Calculated properties

## FeNiMg₆O₈ in P4/mmm
r²SCAN+U results
maximum local moment m_max: 3.40 μ_B
magnetization: 0.00 T
energetic preference for ferromagnetism over the lowest-lying alternative ordering: -115 meV per magnetic atom

## CrVO4-type vanadium(III) orthophosphate, (0 1 1) face, on: cation
r2SCAN meta-GGA results
adsorption energy for NH₃ bound to a cationic metal or metalloid centre: -1.65 eV

## Al₂Mg₃Li₂Te₂Se₅ in P3̄m1
r²SCAN, with faces that a learned potential relaxed and DFT didn't results
E_f (5 nm NP, from slabs relaxed by MLIP, not DFT): -1.079 eV atom⁻¹

## ScHf₅O₁₂H in P2₁/c
r2SCAN meta-GGA results
mean atomic volume: 11.0 Å3/atom

## ZnNiP2S6 in Cc
HSE06 hybrid DFT results
calculated smallest direct gap: 2.78 eV

## Pd₇Mn in Fm3̄m
r2SCAN meta-GGA results
mean atomic volume: 14.9 Å3/atom

## GaRbSe₃ in Cc
r²SCAN+rVV10 results
mean atomic volume: 30.2 Å3/atom

## CsPt8Si8 in P-1
r2SCAN meta-GGA results
mean atomic volume: 19.2 Å3/atom

## CuHfSi in Pnma, (0 0 1) face
r2SCAN meta-GGA results
surface energy: 2.07 J/m2

## Ti₅Cd₄N₄ in P3̄m1
r2SCAN meta-GGA results
weighted surface energy of the Wulff shape: 0.75 J/m2
fractional area of the dominant set of symmetry-equivalent faces on the Wulff polyhedron: 57 %
Wulff shape flatness: 2.73
particle elongation (Gibbs–Wulff construction): 1
sphericity of the equilibrium crystal shape: 0.73
formation energy of a 5 nm nanoparticle: -1.137 eV atom⁻¹

## PdRuHf₂As₂ in I4̄2d
r2SCAN meta-GGA results
mean atomic volume: 18.7 Å3/atom

## praseodymium oxytelluride (Pr₂O₂Te) in I4/mmm
HSE06 hybrid DFT results
remark: 4f levels left out
calculated band gap: 2.36 eV
measured: optical gap 2.6 eV (roughly, at an unstated temperature, from a diffuse-reflectance Tauc plot, on a powder)

## Ta2NiRu in Cmcm, (001) surface
r2SCAN meta-GGA results
surface energy: 2.47 J/m2

## Al₂InZr in I4/mmm, (1 1 1) face
r2SCAN meta-GGA results
vacuum work function: 4.29 eV

## Sr₃LuB₃O₉ in P6₃mc
an estimate of Ce³⁺'s light (r²SCAN+U ΔSCF and a learned potential's force constants) results
remark: in a strongly distorted host
estimated Stokes shift for trivalent cerium: 0.48 eV
estimated bandwidth of each component of the Ce³⁺ emission doublet at 300 K: 294 meV

## SnMgLi₂Se₄ in I4̄
r²SCAN+rVV10 results
density ρ: 3.86 g/cc
formation energy with respect to competing phases: -9 meV atom⁻¹
cohesive energy (E_coh): 3.50 eV atom⁻¹
measured: SnMgLi2Se4 (orthorhombic): density 3.867 g/cm³ (calculated from X-ray cell)